Computed values

* Cs₂SnBr₂Cl₂ (#139): r²SCAN+rVV10 mean atomic volume 38.7 Å³/atom
* Cs₄BaF₆ (#167): r²SCAN mean atomic volume 25.9 Å³/atom
* NiPdPtGa (#47): r²SCAN mean atomic volume 13.6 Å³/atom
* MgHgSe2 (I-42d): r²SCAN+rVV10 mean atomic volume 27.4 Å³/atom
* La₂Sc₂Sb₂P (#139): r²SCAN+rVV10 mean atomic volume 27.6 Å³/atom
* Rb₃NpBr₆ (#14): r²SCAN+U mean atomic volume 41.0 Å³/atom
* LiTlBi₂O₆ (#146): r²SCAN mean atomic volume 13.9 Å³/atom
* CaAgP (#216): r²SCAN mean atomic volume 22.3 Å³/atom; vs lab value: CaAgP (P-62m): volume 19.93 Å³/atom (diffraction)
* ScCoNi (#74): r²SCAN mean atomic volume 13.5 Å³/atom
* Sm₂NiSnO₆ (#14): r²SCAN+U mean atomic volume 12.3 Å³/atom
* Tl₂MgMnCl₆ (#14): r²SCAN+U+rVV10 mean atomic volume 24.4 Å³/atom
* Cs₃Pb₂PaTe₆ (#12): r²SCAN+rVV10 mean atomic volume 41.1 Å³/atom
* La5Ir2Au (I4/mcm): r²SCAN mean atomic volume 28.1 Å³/atom
* Cs4TlCe3Se8 (R-3m): r²SCAN+rVV10 mean atomic volume 34.3 Å³/atom
* Sc₂Br₂Cl (#12): r²SCAN+rVV10 mean atomic volume 26.5 Å³/atom
* CoNi₃Pt (#11): r²SCAN mean atomic volume 11.7 Å³/atom
* AgSn₂TeSe₂ (#36): r²SCAN+rVV10 mean atomic volume 28.2 Å³/atom
* AcNpTiO₆ (#149): r²SCAN+U mean atomic volume 15.3 Å³/atom
* NaLa₂InSe₄ (#10): r²SCAN+rVV10 mean atomic volume 30.0 Å³/atom
* Sr₂Sn₂As₂P (#12): r²SCAN+rVV10 mean atomic volume 28.9 Å³/atom
* Hf₂MnCo₆ (#69): r²SCAN mean atomic volume 13.2 Å³/atom
* La₃ZnO (#63): r²SCAN+rVV10 mean atomic volume 24.7 Å³/atom
* ScZrSn₂ (#13): r²SCAN mean atomic volume 23.4 Å³/atom
* C₈H₉Cl₂NO₄ (#2): r²SCAN+rVV10 mean atomic volume 10.2 Å³/atom; vs lab value: volume 10.96 Å³/atom (303 K, diffraction)
* Nd3AgSiSe7 (P63): r²SCAN+rVV10 mean atomic volume 24.7 Å³/atom
* MgTiZn₃ (#2): r²SCAN mean atomic volume 15.8 Å³/atom
* CuNbS3 (Cmcm): r²SCAN mean atomic volume 16.6 Å³/atom
* Hf₄CuC₂S (#187): r²SCAN mean atomic volume 15.2 Å³/atom
* CsNd₂Ag₃Te₅ (#63): r²SCAN+rVV10 mean atomic volume 31.9 Å³/atom; vs lab value: volume 31.85 Å³/atom (293 K, diffraction)
* LaCm₃(PO₄)₄ (#8): r²SCAN mean atomic volume 13.2 Å³/atom
* YNi₅Sb₃ (#63): r²SCAN mean atomic volume 16.7 Å³/atom
* Ag₁₄ZnIn (#38): r²SCAN mean atomic volume 17.4 Å³/atom